half-Heusler HfPtGe, under an applied pressure of 10 GPa
functional: TASK
computed energy gap: 1.53 eV

In3GaSeS3 in Pm
functional: LAK
electron band mass: 0.57 m₀

La3SnO in Pm-3m, No. 221
functional: OFR2
computed energy gap: 0.00 eV

In4BiSb3 in I4mm, No. 107
functional: vdW-DF-cx
remark: doubtful: it relaxed to a cell whose proportions differ from the given one's by over 8%
V/N: 28.2 Å^3/atom

CrFe2ScN in P4/mmm, No. 123
functional: DFT-PBEsol
remark: doubtful: the cell isn't fully relaxed
mean density of states in a window of roughly ±0.4 eV centred on EF: 0.937 states/eV per atom
degree of spin polarisation around EF: -10.79 %
G_VRH: 115.2 GPa
Young's modulus (Voigt–Reuss–Hill average): 290.3 GPa
highest phonon frequency at q = 0 for the cell used in the calculation: 669.0 cm^-1
highest spin moment of any atom: 1.050 μB

BaO4 in P2/m, No. 10
functional: HSE06+D3(BJ)
remark: doubtful
computed minimum direct band gap: 1.584 eV

double perovskite Ba2YSbO6 in Fm-3m, No. 225
functional: DFT-r2SCAN
theoretical density: 6.438 g/cc
mean nearest-neighbour distance: 2.214 angstrom
length of lattice vector a: 8.433 angstrom
⟨d⟩ from the Y site to its 6 NNs: 2.225 angstrom
observed: a = 8.403 Å

MgHg2ZnTe4 in P-4m2, on the lattice of CdHg2ZnTe4
functional: DFT-HSE06
computed minimum direct band gap: 1.080 eV